[DFT (r2SCAN)] calcium titanium oxide Ca3Ti2O7 [Cmc21, orthorhombic]: lattice constant a = 19.46 Å, lattice constant b = 5.415 Å, lattice constant c = 5.453 Å, density = 3.790 g/cm³, mean distance to the nearest neighbour = 2.035 Å, shortest distance from O to its first shell of neighbours = 1.931 Å [measured: a = 19.507 Å (295 K, powder XRD, on the paper's own axes), density = 3.75 g/cm³ (annealed at 1200 C)]
[hybrid DFT (HSE06)] magnesium indium tin arsenide MgIn2SnAs4 [Fmm2, orthorhombic]: lattice constant a = 8.618 Å, lattice constant b = 8.620 Å, lattice constant c = 12.06 Å, density = 4.986 g/cm³, mean distance to the nearest neighbour = 2.622 Å
[PBE+U] potassium manganese zinc fluoride K3MnZn2F9 [P63/mmc, hexagonal]: lattice constant a = 5.966 Å, lattice constant c = 14.80 Å
[DFT (r2SCAN)] Hf2GeAs3 [P-4m2, tetragonal]: lattice constant a = 3.695 Å, lattice constant c = 8.187 Å, density = 9.724 g/cm³, mean distance to the nearest neighbour = 2.720 Å
[DFT (r2SCAN)] yttrium titanium nitride Y5Ti3N8 [R-3m, rhombohedral], uniaxial strain ε = +0.8% along [1-100]: lattice constant a = 6.577 Å, lattice constant c = 16.10 Å, density = 5.810 g/cm³, mean distance to the nearest neighbour = 2.266 Å, shortest distance from Y to its first shell of neighbours = 2.321 Å, longest distance from Y to its first shell of neighbours = 2.434 Å
[r2SCAN+D3(BJ)] TiPt3S3Te4Se [Cm], +2.4% biaxial strain in the (100) plane: lattice constant a = 22.87 Å, lattice constant b = 3.834 Å, lattice constant c = 6.472 Å, density = 7.867 g/cm³, mean distance to the nearest neighbour = 2.512 Å, shortest distance from S to its first shell of neighbours = 2.374 Å
[DFT (r2SCAN)] silver chromium telluride AgCrTe2 [R-3m, rhombohedral]: lattice constant a = 4.037 Å, lattice constant c = 24.52 Å, density = 5.975 g/cm³, mean distance to the nearest neighbour = 2.666 Å
[hybrid DFT (HSE06)] LiVPtZn [F-43m]: lattice constant a = 5.967 Å, density = 9.954 g/cm³, mean distance to the nearest neighbour = 2.584 Å
[DFT (r2SCAN)] PdNi5Te6Se2 [R3m, rhombohedral], +2% equibiaxial strain in (0001): lattice constant a = 7.578 Å, lattice constant c = 18.24 Å, density = 7.268 g/cm³, mean distance to the nearest neighbour = 2.480 Å, shortest distance from Ni to its first shell of neighbours = 2.335 Å, longest distance from Ni to its first shell of neighbours = 2.601 Å
[DFT-PBEsol] potassium oxide K2O [Pnma, orthorhombic]: lattice constant a = 6.799 Å, lattice constant b = 4.295 Å, lattice constant c = 8.128 Å, density = 2.636 g/cm³, mean distance to the nearest neighbour = 2.647 Å [measured: K2O (CaF2 type, Fm-3m): density = 2.32 g/cm³]
[hybrid DFT (HSE06)] calcium niobium sulfide CaNb2S6 [C2/m, monoclinic], uniaxial strain ε = -2% along [100]: lattice constant a = 11.69 Å, lattice constant b = 4.628 Å, lattice constant c = 8.834 Å, density = 3.189 g/cm³, mean distance to the nearest neighbour = 2.352 Å, shortest distance from Nb to its first shell of neighbours = 2.243 Å
[DFT (r2SCAN)] ordered GeS1.5Te0.5, ultrathin sheet: lattice constant a = 3.454 Å, lattice constant b = 12.37 Å, mean distance to the nearest neighbour = 2.460 Å, height between the outermost atoms = 3.805 Å, shortest distance from Te to its first shell of neighbours = 2.752 Å, longest distance from Te to its first shell of neighbours = 2.824 Å